* MgAl2O4 spinel [Fd-3m]: r2SCAN optical permittivity ε_opt 2.90 [observed: electronic permittivity 2.96 (square of refractive index)]
* thortveitite-type Mn2P2O7 [C2/m], on the r2SCAN+D3 structure: HSE06 (remark: on the structure from r²SCAN+D3) optical permittivity ε_opt 2.92
* Bi2Mo3O12 [P21/c], on the r2SCAN+D4 structure: r2SCAN optical permittivity ε_opt 5.15
* rock-salt magnesium sulphide [Fm-3m]: HSE06+D3 optical permittivity ε_opt 4.98 [observed: electronic permittivity 5.11 (rock-salt)]
* Sr2YNbO6 [P21/c]: PBE+D3 optical permittivity ε_opt 4.58
* LiBaF3 [Pm-3m], on the r2SCAN structure: r²SCAN with independent particles and HSE06's gap optical permittivity ε_opt 2.43
* cubic magnesium silicide: HSEsol optical permittivity ε_opt 12.9 [observed: electronic permittivity 13.3]
* B4C (boron carbide) [Cm]: r2SCAN optical permittivity ε_opt 6.76
* wurtzite AlN [P63mc]: PBE0 optical permittivity ε_opt 4.13 [observed: electronic permittivity 4.6]
* NiO (nickel(II) oxide) [Fm-3m]: HSE06 optical permittivity ε_opt 5.11 [observed: electronic permittivity 5.7 (experimental column of Table I)]
* bixbyite indium(III) oxide: RPBE optical permittivity ε_opt 5.06 [observed: electronic permittivity 3.95]
* 2H-gallium(II) sulfide: BLYP (remark: it relaxed far from the starting structure) optical permittivity ε_opt 3.77 [observed: electronic permittivity 5.3 (hexagonal, along c)]
* rhombohedral LN [R3c]: HSE06 optical permittivity ε_opt 4.53 [observed: electronic permittivity 4.5 (single crystal, at 1060 nm, square of refractive index at 1.06 um)]
* Li2GeO3 [Cmc21]: r²SCAN+D3 optical permittivity ε_opt 2.87
* 2H-molybdenum diselenide: BLYP (remark: it relaxed far from the starting structure) optical permittivity ε_opt 7.39 [observed: electronic permittivity 17.1 (2H, in the basal plane, infrared reflectivity)]
* Ba3NiTa2O9 [P-3m1]: PBE+D3 optical permittivity ε_opt 5.38